Computed values

MACE-MPA-0 (machine-learned potential) run on galena (PbS) finished: cell volume per atom = 27.3 Å³ per atom [experiment: volume = 25.86 Å³/atom (120 K, diffraction)]
PBE+D3(BJ) run on SbBiSeTe2, two-dimensional crystal, two layers, turned 180°, Te over Se (remark: doubtful) finished: ionisation energy = 4.83 eV
MACE-MPA-0+D3(BJ) (machine-learned potential) run on GaTe, two-dimensional crystal, two layers, parallel, Te over a hollow finished: adhesion energy between the two layers = 0.295 J/m^2
PW91 run on cubic Au (Fm-3m, cubic) (remark: doubtful) finished: electronic density of states near the Fermi level (within about 0.4 eV) = 0.284 states/eV per atom
r2SCAN+D3(BJ) run on AsSbSe2Te, two-dimensional crystal, two layers, turned 180°, Se over Te (remark: doubtful) finished: electron affinity = 4.78 eV
HSE06@PBE run on InS, sheet, two layers, parallel, S over In finished: calculated band gap = 2.09 eV
PBEsol run on hexagonal CoPd (P-6m2, hexagonal), 3 + 3 superlattice finished: cell volume per atom = 12.7 Å³ per atom
PBEsol run on rhombohedral CoNiSi4 (R-3m, rhombohedral) finished: electronic density of states near the Fermi level (within about 0.4 eV) = 0.183 states/eV per atom
PET-OMat-S (machine-learned potential) run on orthorhombic Ti2Ta2CN (Cmm2, orthorhombic), 2 + 2 superlattice finished: isotropic shear modulus μ (Hill approximation) = 120.1 GPa, VRH-averaged elastic modulus E = 304.8 GPa
HSE06 run on GeBi2SeTe3, two-dimensional crystal, two layers, parallel, Te over Bi (remark: doubtful: the step to a band edge, which was taken from another method's bands, may not hold here) finished: calculated band gap = 0.00 eV
PBEsol run on hexagonal MgVAs2 (P63/mmc, hexagonal) finished: electronic density of states near the Fermi level (within about 0.4 eV) = 0.439 states/eV per atom, spin polarisation near the Fermi level = -15.53 %, largest on-site spin moment = 0.739 Bohr magnetons
r²SCAN run on tetragonal ScNbRuFe (P4mm, tetragonal) finished: magnetic moment = 0.07 μB per atom
RPBE run on CuPt-ordered Ga0.5Al0.5As (R3m, rhombohedral) finished: directionally averaged hole effective mass (harmonic mean) = 0.162 m₀
SevenNet-l3i5 (machine-learned potential) run on orthorhombic AgCu3Ni2Al2 (Pmm2, orthorhombic) finished: K0 = 132 GPa
MACE-MPA-0 (machine-learned potential) run on Cu3RhN (Pm-3m) finished: ΔEf = 0.31 eV atom⁻¹
HSE06 run on PtS2, two-dimensional crystal finished: ionisation energy = 7.11 eV
LDA run on orthorhombic ordered CdS0.25Se0.5Te0.25 (Pmmm, orthorhombic) finished: shear sound speed (polycrystalline) = 2.178 km s⁻¹, θD^el = 256.7 K
optB88-vdW run on tetragonal In2NSb (P-4m2, tetragonal) finished: electronic density of states near the Fermi level (within about 0.4 eV) = 0.471 states/eV per atom
PBE+D3(BJ) run on Ga4P3N (Amm2) finished: calculated band gap = 0.00 eV
r2SCAN+D3(BJ) run on BiSbS3, sheet, two layers, turned 180°, S over S (remark: doubtful) finished: electron affinity = 5.26 eV
LDA run on TaWMo (Fmm2) finished: calculated band gap = 0.00 eV
revPBE run on LaScNb2O8 (I-4) finished: calculated band gap = 3.50 eV
PBE run on TaSe2, two-dimensional crystal, two layers, parallel, Se over a hollow finished: electronic density of states near the Fermi level (within about 0.2 eV) = 0.783 states/eV per atom
HSE06 run on trigonal ordered CdS0.5Se0.5 (P3m1, trigonal) finished: calculated band gap = 1.46 eV
PW91 run on tetragonal CoNiCu2Al4 (P4/mmm, tetragonal), 1 + 1 superlattice finished: magnetic moment = 0.06 μB per atom
HSE06 run on BaPbAsI (Pmm2) finished: calculated band gap = 0.52 eV
LDA run on hexagonal SrGe2 (P6/mmm, hexagonal) finished: ΔEf = -0.50 eV atom⁻¹
r2SCAN+D3(BJ) run on ordered In0.5Ga0.5S0.5Se0.5, two-dimensional crystal, two layers, turned 180°, Se over S (remark: doubtful) finished: electron affinity = 4.46 eV
LDA run on trigonal ordered Zn0.25Cd0.25Hg0.5S0.5Te0.5 (P3m1, trigonal), 1 + 1 superlattice finished: calculated band gap = 0.00 eV
PBE run on orthorhombic PdNiGe2 (Pmn21, orthorhombic) finished: cell parameter a = 3.552 Å, unit-cell parameter b = 5.625 Å, c-axis length = 6.093 Å, crystal density = 8.467 g/cc, average nearest-neighbour interatomic distance = 2.438 Å, average nearest-neighbor distance around Ge (CN = 8) = 2.630 Å
PBE+D3(BJ) run on ScGaS3, two-dimensional crystal finished: calculated band gap = 1.12 eV
PBEsol+D3(BJ) run on GeSSe, two-dimensional crystal, two layers, parallel, Se over Se (remark: doubtful) finished: work function Φ = 6.01 eV